First-principles data

| Compound | Space group | System | Method | Remark | Result | expt. |
|---|---|---|---|---|---|---|
| Cs<sub>4</sub>ZnPAs | R3m | - | HSE06@PBE | - | calculated direct band gap 1.703 eV | - |
| zinc oxide Zn<sub>3</sub>O<sub>4</sub> | Fd-3m | - | PBE+U | - | volume per atom 11.1 Å3/atom | - |
| scandium gallium tungsten oxide Sc<sub>3</sub>Ga<sub>3</sub>WO<sub>12</sub> | R3 | - | HSE | - | calculated direct band gap 4.672 eV | - |
| InScGaAlO<sub>6</sub> | R3 | - | MACE-MPA-0 (machine-learned potential) | - | bulk modulus 183 GPa | - |
| Co-Al compound CoAl<sub>4</sub> | R-3m | - | SevenNet-0 (machine-learned potential) | - | G<sub>H</sub> 22.15 GPa; aggregate Young's modulus Y (VRH) 61.87 GPa; elastic stiffness c11 173.0 GPa; elastic stiffness c12 112.2 GPa; elastic stiffness c13 77.03 GPa; elastic stiffness c33 95.48 GPa | - |
| cadmium germanide Cd<sub>7</sub>Ge | P4/mmm | - | RPBE | - | density of states N(E) averaged over approximately E<sub>F</sub> ± 0.2 eV 0.399 states/eV per atom | - |
| cobalt nickel silicide CoNiSi<sub>4</sub> | C2/m | under uniaxial strain of +1.5% in the [001] direction | PET-MAD-S 1.6 (machine-learned potential) | - | strain energy 1.861 meV per atom; uniaxial stress (tension positive) 3.199 GPa | - |
| Ti-Co-Be compound TiCo<sub>2</sub>Be | Fm-3m | (110) in-plane biaxial strain of +2.25%, no out-of-plane cell relaxation | GGA-PBEsol | - | average Fermi velocity 3.183 10⁵ m/s; strain energy 14.57 meV per atom; avg. in-plane stress (+ = tension) 9.868 GPa | - |
| strontium zirconium titanium oxide Sr<sub>2</sub>ZrTiO<sub>6</sub> | Amm2 | pressurized to 8 GPa | PET-OMat-S (machine-learned potential) | - | volume per atom 12.9 Å3/atom | - |
| cadmium magnesium zinc telluride Cd<sub>2</sub>MgZnTe<sub>4</sub> | Aem2 | - | HSE06@PBE | - | calculated band gap 1.79 eV | - |
| lead strontium titanium oxide PbSrTi<sub>2</sub>O<sub>6</sub> | P4mm | - | PBE+U | - | volume per atom 12.5 Å3/atom | - |
| strontium aluminum zirconium oxide SrAl<sub>2</sub>ZrO<sub>6</sub> | I-42m | - | GGA-PBE | doubtful: it includes the strain energy of another functional's geometry | E<sub>form</sub> -3.00 eV atom⁻¹ | - |
| Ge<sub>2</sub>As<sub>2</sub>Te<sub>5</sub> | P-3m1 | pressurized to 0.5 GPa | rev-vdW-DF2 | - | (V − V<sub>0</sub>)/V<sub>0</sub> -1.134 % | - |
| zinc-blende CdSe | F-43m | - | PBE+D3(BJ) | without LO-TO splitting | top zone-centre optical mode 169 1/cm | zone-centre TO phonon 169 cm⁻¹ (zincblende, 300 K) |
| body-centered cubic molybdenum | - | - | GGA-PBEsol | - | volume per atom 15.3 Å3/atom | volume 15.57 Å³/atom (diffraction) |
| indium gallium selenide InGaSe<sub>2</sub> | - | 2D slab | HSEsol | - | EA 4.20 eV | - |
| In<sub>2</sub>PAs | I-42d | under uniaxial strain of +1.5% in the [001] direction | LDA | - | strain energy 1.004 meV per atom; uniaxial stress (tension positive) 0.828 GPa | - |
| titanium platinum silicide TiPtSi | Pnma | - | GGA-PBEsol | - | volume per atom 14.5 Å3/atom | - |
| W<sub>2</sub>MoGeSi<sub>5</sub> | Cm | [010] axis strained by -3%, remaining dimensions unchanged | SevenNet-l3i5 (machine-learned potential) | - | strain energy 15.43 meV per atom; uniaxial stress (tension positive) -12.22 GPa | - |
| BST 50/50 | Fm-3m | (111) plane strained biaxially by +1% | PET-MAD-S 1.6 (machine-learned potential) | - | strain energy 2.831 meV per atom; avg. in-plane stress (+ = tension) 3.615 GPa | - |
| titanium tantalum niobium nitride TiTa<sub>2</sub>Nb<sub>3</sub>N<sub>6</sub> | Cm | shear strain of +4.5% between the [001] and [010] directions | GGA-PBEsol | - | mean NN distance 2.129 Å; smallest first-neighbour distance of tantalum 2.079 Å; longest center-to-vertex distance in the Ta coordination polyhedron 2.254 Å | - |
| Fe-Co-Ni compound Fe<sub>3</sub>Co<sub>2</sub>Ni | P-3m1 | - | PET-OMat-S (machine-learned potential) | - | volume per atom 11.5 Å3/atom | - |
| gamma-titanium monoaluminide | - | under uniaxial strain of -1% in the [100] direction | GGA-PBEsol | - | density of states N(E) averaged over approximately E<sub>F</sub> ± 0.2 eV 0.898 states/eV per atom; average Fermi velocity 3.749 10⁵ m/s; strain energy 1.096 meV per atom; uniaxial stress (tension positive) -1.761 GPa | - |
| Ge<sub>4</sub>TiSnO<sub>8</sub> | P2/m | - | GGA-PBE | - | calculated band gap 1.28 eV | - |
| Ge<sub>4</sub>S<sub>3</sub>Se<sub>5</sub> | C2 | - | LDA | doubtful | direction-averaged hole mass m<sub>h</sub> (harmonic mean) 0.410 m₀ | - |
| Al<sub>3</sub>As<sub>2</sub>Sb | Cm | - | LDA | doubtful | conduction-band effective mass 0.33 m₀ | - |
| fcc iridium | - | - | r2SCAN+rVV10 | - | bulk modulus 388 GPa | bulk modulus 370.37 GPa (cubic, 298 K) |
| Mn-Co compound MnCo<sub>2</sub> | P-3m1 | - | PW91 | - | density of states N(E) averaged over approximately E<sub>F</sub> ± 0.2 eV 1.543 states/eV per atom; average Fermi velocity 2.868 10⁵ m/s | - |
| germanium(IV) bromide | P2<sub>1</sub>/c | (001) plane strained biaxially by +4.5% | HSE06@PBE | - | calculated direct band gap 4.239 eV | - |
| WMoSe4 | - | sheet | HSE | - | E<sub>vac</sub> − E<sub>VBM</sub> 5.61 eV | - |
| CoMnAs2 | Pmn21 | at 8 GPa | GGA-PBEsol | - | calculated band gap 0.00 eV | - |
| sodium scandium hafnium oxide NaScHf<sub>2</sub>O<sub>6</sub> | Pmm2 | - | GGA-PBE | doubtful | direction-averaged hole mass m<sub>h</sub> (harmonic mean) 1.802 m₀ | - |